Computed values

According to DFT-PBEsol, Sn5S3Te2 in C2/m has a volume of 26 Å³/atom. According to revTPSS, trigonal Al2As5In4P in P3m1, No. 156 has a mean electron effective mass of 0.05 m_e. At the hybrid DFT (HSE06) level, triclinic calcium pyrovanadate in P-1, No. 2 (under biaxial strain of +2% in the (001) plane) shows a calculated smallest direct gap of 4.503 eV. Experimentally, unstrained Ca2V2O7 (P-1) has a band gap of 2.67 eV (powder, UV-visible absorption edge). According to PET-OMat-S (machine-learned potential), orthorhombic Ca3Fe2O5 in Immm, No. 71 has a lowest optical phonon at the zone centre (negative if imaginary) of -67.46 cm⁻¹. According to DFT-PBEsol, triclinic S3Se3Sr2 in P1, No. 1 has a hole mass (harmonic mean over directions) of 0.437 m_e, a shear modulus (Hill average) of 12.67 GPa, a Young's modulus (Hill average) of 33.92 GPa, a highest zone-centre vibration of the computed cell of 357.0 cm⁻¹, an energy of mixing from SrSe3 and SrS3 in the Pc structure of 2.832 meV/atom and a Poisson's ratio (Hill average) of 0.338. At the MACE-MPA-0 (machine-learned potential) level, Hf3ZrCN2 in I4mm shows a formation energy of -1.4 eV/atom. At the DFT-PBEsol level, SrCa3S4 in Cmmm shows a hole mass (harmonic mean over directions) of 0.477 m_e, a shear modulus (Hill average) of 39.66 GPa, a Young's modulus (Hill average) of 97.28 GPa, a Poisson's ratio (Hill average) of 0.227 and a longitudinal speed of sound in a polycrystal of 6.133 km/s. At the DFT (r2SCAN) level, rhombohedral magnesium hafnate in R32, No. 155 shows a volume of 12 Å³/atom. At the DFT-PBEsol level, monoclinic Hg6S3SnTe4 in Cm, No. 8 shows a calculated smallest direct gap of 0.561 eV. According to PBEsol+DMFT, tetragonal Al2Co3V in P4/mmm, No. 123 has a largest lasting moment of a d shell in the paramagnet of 0.450 μB, a largest instantaneous moment of a d shell of 1.887 μB and a mass enhancement of the quasiparticles of 1.644. According to DFT (r2SCAN), monoclinic C2N6SiY2 in C2/m, No. 12 has a volume of 13 Å³/atom. According to DFT-PBEsol, trigonal Be2HgO6Zn3 in P3m1, No. 156 has a volume of 11 Å³/atom. According to WC+SOC, Zr2TiNi in P4/mmm has a density of states within about 0.2 eV of the Fermi level of 1.052 states/eV per atom and a mean Fermi velocity of 2.707 10⁵ m/s. According to DFT-PBEsol, trigonal AlN2Y in P3m1, No. 156 (under biaxial strain of -1% in the (10-10) plane) (remark: without LO-TO splitting) has a highest zone-center phonon frequency of 712 cm-1. At the hybrid DFT (HSE06) level, orthorhombic Cu2O3Sr in Cmmm, No. 65 shows a calculated band gap of 0.0 eV. According to hybrid DFT (HSE06), monoclinic Ag2PbS2Se2Ti in C2, No. 5 (keeping the Ag2PbSnS2Se2 lattice) has a calculated band gap of 1.6 eV. At the DFT-PBEsol level, orthorhombic nickel diarsenide in Pnnm, No. 58 (keeping the NiP2 lattice) shows an electron-phonon coupling constant λ of 0.216 and an electrons' mean free path at 300 K of 14.63 nm. According to r2SCAN+D3(BJ), N2S3O2 in C2/c has a shortest distance from S to its first shell of neighbours of 1.469 Å and a longest distance from S to its first shell of neighbours of 1.636 Å. At the hybrid DFT (HSE06) level, rhombohedral CdPb4STe4 in R-3m, No. 166 (+1% uniaxial deformation along [1-100]) shows a calculated smallest direct gap of 1.080 eV, an energy relative to the unstrained cell of 0.418 meV/atom and a uniaxial stress, positive in tension of 0.416 GPa. According to r2SCAN0, alpha-zinc pyrovanadate has a calculated smallest direct gap of 5.392 eV. At the DFT-PBEsol level, tetragonal AlBa2Ca in P4mm, No. 99 (keeping the Sr2CaAl lattice) shows a density of states within about 0.2 eV of the Fermi level of 1.201 states/eV per atom, a mean Fermi velocity of 2.749 10⁵ m/s, a Drude plasma energy (mean over directions) of 3.001 eV, a Drude plasma energy (in the basal plane) of 3.426 eV, a Drude plasma energy (along c) of 1.883 eV and a resistivity times mean free path, ρλ (mean over directions) of 19.51 10⁻¹⁶ Ω m². At the DFT (r2SCAN) level, orthorhombic AsCo4Ge3La2 in Amm2, No. 38 (keeping the La2Co4Sb3As lattice) shows a mean distance to the nearest neighbour of 2.595 Å and a mean distance from the Ge site to its 4 nearest neighbours of 2.404 Å. According to MEAM (force field), moissanite-6H (silicon carbide) (+2.4% (0001) biaxial strain, out-of-plane dimension fixed) has an energy relative to the unstrained cell of 21.59 meV/atom and a mean in-plane stress, positive in tension of 13.29 GPa. According to WC, tetragonal Ag2PbS4Sr in I-42m, No. 121 (+1.5% uniaxial deformation along [100]) has a density of states within about 0.2 eV of the Fermi level of 0.573 states/eV per atom, an energy relative to the unstrained cell of 1.330 meV/atom and a uniaxial stress, positive in tension of 1.220 GPa. At the DFT (r2SCAN) level, SnGeSi4 in P3m1 (at 4 GPa) shows a lowest optical phonon at the zone centre (negative if imaginary) of 61.86 cm⁻¹, a mean lattice thermal conductivity at 300 K of 52.84 W/(m K), a lattice thermal conductivity across the c axis at 300 K of 60.29 W/(m K), a lattice thermal conductivity along the c axis at 300 K of 37.95 W/(m K) and a mean lattice thermal conductivity at 300 K with a single isotope of each element of 62.43 W/(m K). At the SevenNet-0+D3(BJ) (machine-learned potential) level, RbNaCdS2 in I-4m2 (remark: without LO-TO splitting) shows a highest zone-center phonon frequency of 275 cm-1. According to mTASK, Zr2As in I4/mmm (-1% uniaxial strain along [001]) has a density of states within about 0.2 eV of the Fermi level of 0.517 states/eV per atom. According to DFT (r2SCAN), NaTlCu2Te2 in P-3m1 has a hole mass (harmonic mean over directions) of 0.391 m_e. At the r2SCAN0 level, cubic magnesium gallium selenide in Fd-3m, No. 227 shows a calculated smallest direct gap of 2.466 eV. Experimentally, MgGa2Se4 (defect chalcopyrite-like, tetragonal, I-4) has a band gap of 2.96 eV (powder, 300 K, UV-Vis-NIR diffuse reflectance). At the rVV10 level, rhombohedral bismuth(III) telluride in R-3m, No. 166 (-1.2% uniaxial deformation along [1-100]) shows a lowest optical phonon at the zone centre (negative if imaginary) of 37.95 cm⁻¹. According to DFT-PBEsol, cubic lithium potassium sulphate in F-43m, No. 216 has a volume of 16 Å³/atom. In experiments on KLiSO4 (P63), the volume is 14.12 Å³/atom (diffraction). At the PBEsol+D3(BJ) level, AuF3 in P6322 (remark: without LO-TO splitting) shows a highest zone-center phonon frequency of 511 cm-1.